DFT results

r2SCAN+rVV10 with the gap of HSE06, with independent particles predicts that InSb<sub>3</sub>O<sub>6</sub> in I-42m, no. 121 has an extinction coefficient κ of the film at a wavelength of 193 nm of 1.26 and a thin-film refractive index (n) at λ = 193 nm of 2.36.
DFT-r2SCAN gives Mg<sub>2</sub>AlTaN<sub>4</sub> in Pc, no. 7 an E<sub>f</sub> of -1.36 eV/atom.
DFT-HSE06 predicts that WAs2Te2 in R3m has a valence band complexity factor N<sub>v</sub>*K* from HSE06 of 1.0, a hole mass m<sub>h</sub> along the lowest-mass direction with the HSE06 hybrid functional of 0.80 m_e, a m<sub>h</sub>* in the heaviest direction (HSE06) of 1.00 m_e, a smallest HSE06 direct gap between the top two valence bands near the band edge of 0.84 eV, an assured HSE06 complexity factor for holes of 1.0 and an assured m*<sub>DOS</sub>,h (HSE06) of 0.84 m_e.
DFT-r2SCAN gives the La<sub>14</sub>Ti<sub>12</sub>O<sub>45</sub> (10-11) surface in P312, no. 149 a surface formation energy of 1.10 J/m^2.
HSE06 with spin-orbit coupling predicts that K4Sr3Bi(CO3)4SeF3 in Pmm2 has a HSE06 spin-splitting energy ΔE at the CBM of 2078 meV, a CBM k-linear spin-splitting strength (HSE06+SOC) of 6.79 eV Å, a HSE06 Rashba fraction of the CBM spin texture of 0.00 %, a HSE06 VBM valley splitting of 0.000 meV and an E<sub>g</sub>^dir − E<sub>g</sub> (HSE06+SOC) of 0.11 eV.
Boltzmann equation in the hybrid HSE06 gives CaScB<sub>3</sub>O<sub>7</sub> in P2<sub>1</sub>, no. 4 (temperature: 300) a direction-averaged lattice thermal conductivity κ<sub>lat</sub> at room temperature from the HSE06 phonon BTE of 11.36 W m-1 K-1, a smallest principal value of the HSE06 BTE lattice thermal conductivity tensor at room temperature of 10.67 W m-1 K-1, a ratio of largest to smallest principal lattice thermal conductivity at room temperature from the phonon Boltzmann equation at the HSE06 level of 1.12, an average phonon linewidth-to-frequency ratio at room temperature from the Boltzmann transport equation with HSE06 of 1.09 % and a fractional contribution of the wave-like channel to κ<sub>ph</sub> at room temperature (BTE, HSE06 force constants) of 5.14 %.
DFT-r2SCAN gives Ti<sub>2</sub>ZnAl<sub>3</sub> in Cmmm, no. 65 a volume per atom of 15.5 Å3/atom.
Measurements on Ge3N4 (Fd-3m) find a bulk modulus of 322 GPa (laser ultrasonics). DFT-r2SCAN predicts that Ge<sub>3</sub>N<sub>4</sub> (trigermanium tetranitride) in Pmn2<sub>1</sub>, no. 31 has a bulk modulus K of 195 GPa.
DFT-r2SCAN gives the (211) surface of V2MoSi in P42/mmc a WF of 4.10 eV.
r2SCAN, with independent particles gives DyHfHg<sub>2</sub> in Fm-3m, no. 225 an extinction coefficient κ of the film at a wavelength of 193 nm of 1.87, a thin-film refractive index (n) at λ = 193 nm of 1.55 and a thickness giving an optical density (OD) of 3 at a wavelength of 193 nm of 58 nm.
DFT-r2SCAN predicts that K<sub>2</sub>SnTe<sub>5</sub> in I4/mcm, no. 140 (temperature: 300) has a LTC in the direction of easiest heat flow at room temperature from the phonon Boltzmann equation at the r2SCAN level of 0.90 W m-1 K-1, a κ<sub>L</sub> (avg., isotopically pure, 300 K, r2SCAN-BTE) of 0.55 W m-1 K-1, a τ<sub>4ph</sub>⁻¹/τ<sub>tot</sub>⁻¹ for heat-carrying modes (r2SCAN-BTE, T = 300 K) of 15.0 %, a r2SCAN BTE mean free path Λ<sub>50</sub> at 50% thermal conductivity accumulation at room temperature of 8.5 nm, a r2SCAN-BTE κ<sub>l</sub> ∥ a at room temperature of 0.37 W m-1 K-1 and a lattice thermal conductivity along the b axis at room temperature (BTE, r2SCAN) of 0.37 W m-1 K-1.
DFT-r2SCAN gives ZnGaGeN3 in Cm an elastic shear modulus of 104 GPa and an E-modulus of 264 GPa.
DFT-r2SCAN gives Li<sub>2</sub>Al<sub>4</sub>NbVN<sub>8</sub> in P2<sub>1</sub>, no. 4 a density of 3.55 g/cc, a ΔE vs. competing phases of 38 meV per atom and an E<sub>coh</sub> of 5.50 eV/atom.
r2SCAN+rVV10 predicts that the NaFeAlH<sub>6</sub> (114) surface in P4<sub>2</sub>/mmc, no. 131 (no spin) has a surface formation energy of 0.46 J/m^2.
DFT-r2SCAN gives the NiCu<sub>4</sub>Al<sub>5</sub> (201) surface in C2/m, no. 12 (no spin) a surface formation energy of 1.75 J/m^2.
DFT-r2SCAN gives CuAl<sub>4</sub> in I4/m, no. 87 (spin-orbit: if heavy) a minimum over directions of the phonon-limited resistivity ρ at room temperature (r2SCAN, with SOC correction if any) of 4.07 μΩ cm, a ratio of worst-direction to best-direction resistivity in r2SCAN, after any SOC correction of 1.20, a ρ<sub>ph</sub>(77 K) from Ziman's formula (r2SCAN, with any SOC correction) of 0.63 μΩ cm, a (1/ρ)(dρ/dT) of the phonon-limited resistivity at room temperature in r2SCAN with any SOC correction of 0.380 % per K, a Drude relaxation time at room temperature (r2SCAN, with any spin-orbit correction) of 10.8 fs and a Drude plasma frequency from r2SCAN, SOC-corrected where applicable of 9.96 eV.
DFT-PBEsol predicts that ScSiS in P3m1, no. 156 has a net spin moment of 0.00 Bohr magnetons per atom.
DFT-r2SCAN gives Pd<sub>2</sub>Ga<sub>2</sub>O<sub>7</sub> in P2/m, no. 10 a net spin moment of 0.00 Bohr magnetons per atom.
DFT-HSE06 predicts that WMoO4 in P21 has a net spin moment of 0.00 Bohr magnetons per atom.
DFT-r2SCAN predicts that RaAu in Cmcm, no. 63 (wavelength: 633, thickness: 10) has a CIE b* of 18, a C*<sub>ab</sub> of 19, an α<sub>sol</sub> (flat surface) of 48 %, a daylight transmittance at a film thickness of 10 nm of 54 %, a width of the spectral range with hyperbolic behavior of 0.00 eV and a polarization-dependent reflectance difference (633 nm) of 7 points.
DFT-r2SCAN gives Ta<sub>2</sub>Zn<sub>3</sub>Al<sub>14</sub>Ge in P4/nmm, no. 129 a volume per atom of 15.8 Å3/atom.
Boltzmann equation in r2SCAN+rVV10 gives AgCuSiTe<sub>3</sub> in Cc, no. 9 (temperature: 300) a mean κ<sub>lat</sub> at room temperature obtained by solving the phonon Boltzmann equation with r2SCAN force constants of 1.69 W m-1 K-1, a lowest directional κ<sub>L</sub> at room temperature (r2SCAN, phonon BTE) of 1.62 W m-1 K-1, a κ<sub>ph</sub> anisotropy ratio (max/min, 300 K, r2SCAN-BTE) of 1.12, an average phonon broadening relative to mode frequency at room temperature from the BTE with the r2SCAN functional of 3.04 % and a r2SCAN BTE coherent share of κ<sub>lat</sub> at room temperature of 6.32 %.
r2SCAN+rVV10 predicts that TlBi<sub>2</sub> in Cmmm, no. 65 (no spin) has a volume per atom of 31.2 Å3/atom.
Boltzmann equation in r2SCAN+rVV10 predicts that Ag<sub>2</sub>Ti<sub>2</sub>VO<sub>6</sub>(PO<sub>4</sub>) in Pna2<sub>1</sub>, no. 33 (temperature: 300) has a mean κ<sub>lat</sub> at room temperature obtained by solving the phonon Boltzmann equation with r2SCAN force constants of 0.99 W m-1 K-1, a lowest directional κ<sub>L</sub> at room temperature (r2SCAN, phonon BTE) of 0.85 W m-1 K-1, a κ<sub>ph</sub> anisotropy ratio (max/min, 300 K, r2SCAN-BTE) of 1.28, a mode-averaged phonon linewidth normalized by frequency at room temperature in r2SCAN with van der Waals corrections of 5.4 % and a proportion of κ<sub>lat</sub> due to interband phonon tunnelling at room temperature (r2SCAN with vdW interactions) of 72 %.
DFT-r2SCAN gives the ordered Ta<sub>1.5</sub>Nb<sub>1.5</sub>VIr<sub>4</sub>Ge<sub>4</sub> (010) surface in Pmm2, no. 25 a surface formation energy of 2.49 J/m^2.
In experiments on CdSe (wurtzite, P63mc), the thermal conductivity is 6.2 W/(m K) (single crystal). Boltzmann equation in r2SCAN gives cubic cadmium(II) selenide in F-43m, no. 216 (temperature: 300, grain: 50) a mean κ<sub>lat</sub> at room temperature obtained by solving the phonon Boltzmann equation with r2SCAN force constants of 8.18 W m-1 K-1, a lowest directional κ<sub>L</sub> at room temperature (r2SCAN, phonon BTE) of 8.18 W m-1 K-1, a κ<sub>ph</sub> anisotropy ratio (max/min, 300 K, r2SCAN-BTE) of 1.00, an average phonon broadening relative to mode frequency at room temperature from the BTE with the r2SCAN functional of 2.77 %, a r2SCAN BTE coherent share of κ<sub>lat</sub> at room temperature of 1.78 % and an average lattice thermal conductivity at room temperature for a grain size of 50 nm (r2SCAN) of 2.5 W m-1 K-1.
vdW-DF3-opt2 predicts that CsCaInS<sub>3</sub> in Pnma, no. 62 has a net spin moment of 0.00 Bohr magnetons per atom.
r2SCAN+rVV10 gives CuMg<sub>2</sub>InTe<sub>4</sub> in I-42m, no. 121 a volume per atom of 31.6 Å3/atom.
Meep, on r2SCAN with the gap of HSE06 gives Hf<sub>4</sub>Ni<sub>4</sub>GaGe<sub>2</sub>Sb in I-42m, no. 121 a wire-grid extinction ratio (ER) at λ = 365 nm of 55.2 dB and a wire-grid polarizer transmittance at 365 nm of 56 %.
When CdSiAs2 (chalcopyrite, I-42d) is measured, the band gap is 1.6 eV (298 K). DFT-HSE06 gives CdSiAs<sub>2</sub> (cadmium silicon diarsenide) in P-4m2, no. 115 a calculated lowest direct bandgap of 0.31 eV.
r2SCANh predicts that NaAu<sub>3</sub>Ga<sub>4</sub>S<sub>8</sub> in P2, no. 3 has a calculated band gap E<sub>g</sub> of 2.53 eV.
DFT-r2SCAN predicts that Hf(SeO<sub>3</sub>)<sub>2</sub> (hafnium(IV) selenite) in P-3, no. 147 has an ion-clamped dielectric constant (r²SCAN) of 3.58.